Simulation summary

According to PBEsol, tetragonal BaLuF5 (space group P4/mmm) has a mean electron mass of 0.65 m_e. At the r2SCAN level, SnAs2Se4 (space group R-3m) (remark: doubtful: it includes the strain energy of another functional's geometry) shows an energy of formation of -0.1 eV/atom. At the CHGNet 0.3.0+D3(BJ) (machine-learned potential) level, orthorhombic LaIBr2 (space group Cmc21) (+2% axial strain along [100] at fixed cross-section) (remark: doubtful: it relaxed to a cell whose proportions differ from the given one's by over 8%) shows an energy relative to the unstrained cell of 1.276 meV/atom and a uniaxial stress, positive in tension of 0.613 GPa. According to LDA, tetragonal TiTaSb (space group I4/mmm) has a density of states within about 0.2 eV of the Fermi level of 0.619 states/eV per atom. According to r2SCAN+D3(BJ), monoclinic Ca4AgAs (space group P2/m) has a density of states within about 0.2 eV of the Fermi level of 0.510 states/eV per atom, a shear modulus (Hill average) of 9.82 GPa, a Young's modulus (Hill average) of 25.91 GPa and a Poisson's ratio (Hill average) of 0.320. At the PBEsol level, orthorhombic Ba2Ru2RhAuB4 (space group C222) shows a calculated band gap of 0.0 eV. According to r2SCAN+SOC, monoclinic CdMgZnSSe2 (space group Cc) (+1.5% strain applied along the [010] axis) has a calculated band gap of 2.0 eV. According to r2SCAN, tetragonal In2Au4PBi (space group I4/mmm) (remark: doubtful) has a density of states within about 0.2 eV of the Fermi level of 0.474 states/eV per atom. According to HSE06, tetragonal MgGa2Ge (space group P4/mmm) (remark: doubtful: the k-mesh, or the interpolation on it, may be too coarse) has a density of states within about 0.2 eV of the Fermi level of 0.329 states/eV per atom and a mean Fermi velocity of 9.440 10⁵ m/s. According to PET-OMat-S (machine-learned potential), orthorhombic FeSeS (space group Pmn21) (shear strain of +2.25% between the [010] and [001] directions) has a mean lattice thermal conductivity at 300 K of 23.26 W/(m K) and a mean lattice thermal conductivity at 300 K with a single isotope of each element of 25.74 W/(m K). At the PBEsol level, 21R-SiC (space group R3m) (+1.2% uniaxial strain along [1-100]) shows a volume of 10 Å³/atom. As measured, unstrained SiC (P3m1) has a volume of 10.34 Å³/atom (diffraction). According to SevenNet-0 (machine-learned potential), YAu5 (space group F-43m) has an energy of formation of -0.5 eV/atom. According to r2SCAN, hexagonal TiGaB (space group P-6m2) has an elastic constant C33 of 251.8 GPa, an elastic constant C44 of 127.9 GPa, a Poisson's ratio (Hill average) of 0.235, a longitudinal speed of sound in a polycrystal of 7.244 km/s, a transverse speed of sound in a polycrystal of 4.262 km/s and an elastic Debye temperature of 611.4 K. At the PBEsol level, cubic YGaF6 (space group Fm-3m) shows a Poisson's ratio (Hill average) of 0.318, a longitudinal speed of sound in a polycrystal of 6.580 km/s, a transverse speed of sound in a polycrystal of 3.397 km/s and an elastic Debye temperature of 443.4 K. At the PBEsol level, cubic Hg3PbS4 (space group P-43m) shows a transverse speed of sound in a polycrystal of 1.000 km/s and an elastic Debye temperature of 112.2 K. At the TASK level, monoclinic HgZn2Se3 (space group C2) shows a mean electron mass of 0.16 m_e.